Computed values

VAg₂ (Cmcm)
functional: PBEsol+SOC
remark: not the ground state
D(E) averaged from about 0.2 eV below to about 0.2 eV above EF: 1.003 states/eV per atom
largest on-site spin moment: 1.528 μB
largest orbital moment magnitude on any atom: 0.020 μB

BaAg₂VS₄ (I222)
functional: DFT-HSE06
ΔHf: -1.06 eV/atom

Sc₆O (P-31m), -4.5% uniaxial strain along [0001], other dimensions held
functional: DFT-r2SCAN
frequency of the lowest Γ-point optical mode (negative values denote imaginary frequencies): 163.1 cm-1

Sc₃Se₂S₂ (C2/m), +3% biaxial strain in the (001) plane
functional: DFT-HSE06
D(E) averaged from about 0.2 eV below to about 0.2 eV above EF: 0.246 states/eV per atom
elastic strain energy: 17.21 meV/atom
average of the two in-plane principal stresses (tension taken as positive): 4.106 GPa

MgCd₃S₃Te (Pmn2₁)
functional: DFT-r2SCAN
me*: 0.18 mₑ

Ca3LaFe4C4 (I4mm)
functional: DFT-PBEsol
ΔHf: -0.21 eV/atom

chalcopyrite MgSiAs2 (I-42d), -2% biaxial strain in the (110) plane
functional: GLLB-SC
calculated minimum direct band gap: 2.018 eV
experimental value: unstrained MgSiAs2 (I-42d): band gap = 1.83 eV

BaPdZn2Si (I4mm), +1.5% shear strain between [110] and [001]
functional: DFT-r2SCAN
D(E) averaged from about 0.2 eV below to about 0.2 eV above EF: 0.432 states/eV per atom
elastic strain energy: 0.515 meV/atom
shear stress τ: 0.548 GPa

Sc₄LiMg (P-1)
functional: DFT-PBEsol
V/N: 22.5 Å³/atom

LiScCuAl (F-43m), on the lattice of LiScAuAl
functional: MACE-MPA-0 (machine-learned potential)
frequency of the lowest Γ-point optical mode (negative values denote imaginary frequencies): 132.2 cm-1

CdZn₃S₄ (P-4m2)
functional: DFT-r2SCAN
V/N: 20.9 Å³/atom

Ba₃Ga₄O₉ (R-3m)
functional: r²SCAN+rVV10
ΔHf: -2.43 eV/atom

In₄GaP₄As (Imm2)
functional: DFT-PBEsol
ΔHf: -0.23 eV/atom

Fe₂Si (P-3m1), +1% biaxial strain in the (0001) plane
functional: PBEsol+SOC
magnetization M: 0.67 μB/atom

Tl₅P₃S₃ (Pmm2)
functional: PET-OMat-S (machine-learned potential)
V/N: 29.9 Å³/atom

NaKSe (R-3m)
functional: DFT-HSE06
V/N: 35.0 Å³/atom
experimental value: NaKSe (Pnma): volume = 28.00 Å³/atom (diffraction)

MgCd₃S₄ (R3m)
functional: DFT-r2SCAN
static dielectric constant: 8.2

RbCuTe (P-6m2)
functional: DFT-PBEsol
frequency of the lowest Γ-point optical mode (negative values denote imaginary frequencies): 68.02 cm-1

MgZn₃O₄ (Cmmm), -1.2% uniaxial strain along [100]
functional: DFT-r2SCAN
elastic strain energy: 0.970 meV/atom
stress along the uniaxial loading direction (positive for tension): -2.740 GPa

MgCO₃ (P321), -2% uniaxial strain along [0001]
functional: evGW0@r²SCAN
calculated band gap: 9.01 eV

Sc₄Al₂CN (P-3m1)
functional: DFT-r2SCAN
V/N: 16.8 Å³/atom

Rb₂ZrClI₂Br₃ (Fmm2)
functional: r²SCAN+rVV10+SOC
remark: doubtful: the cell and its end members may not have kept one structure
energy of mixing ΔE_mix (reference states: Rb₂ZrClBr₅ and Rb₂ZrClI₅, both in space group I4mm): 3.972 meV/atom

KIrSe₂ (R3m)
functional: DFT-PBEsol
elastic modulus C13: 35.49 GPa
elastic modulus C33: 75.73 GPa
elastic modulus C44: 25.23 GPa
Poisson's ratio (Hill): 0.279
longitudinal wave velocity of the polycrystalline aggregate: 3.836 km s⁻¹
vt (polycrystal): 2.123 km s⁻¹

ZrV2C (Cmcm), on the lattice of NbV2C
functional: DFT-r2SCAN
electron-phonon coupling constant λ: 0.370
electronic mean free path ℓ at room temperature: 4.969 nm

skippenite (Bi₂Se₂Te) (R-3m), +1.5% biaxial strain in the (0001) plane
functional: rVV10
frequency of the lowest Γ-point optical mode (negative values denote imaginary frequencies): 40.62 cm-1

WMoS₂Se₂ (P-6m2)
functional: SCAN
direction-averaged hole mass mh (harmonic mean): 0.769 mₑ

LaCo₂SiAs (I4mm)
functional: PBEsol+DMFT
long-time d-shell moment in the paramagnet (maximum over sites): 0.442 μB
max. instantaneous d moment: 1.431 μB
mass enhancement m*/m: 1.774

CaMgS2 (P4/mmm)
functional: DFT (LDA)
V/N: 19.5 Å³/atom

BeLiVO4 (I-4), +2.25% biaxial strain in the (100) plane, other dimensions held
functional: DD-RSH-CAM
calculated minimum direct band gap: 7.532 eV

Ga2Al2NP3 (C2)
functional: GFN1-xTB (tight binding)
bulk modulus K: 73 GPa

Sr₂Ta₂O₇ (C2/m)
functional: DFT (LDA)
ΔHf: -3.39 eV/atom

Hf₃CO₂ (Immm), -1% biaxial strain in the (001) plane
functional: DFT-PBEsol
remark: without LO-TO splitting
ω_max(Γ): 710 cm-1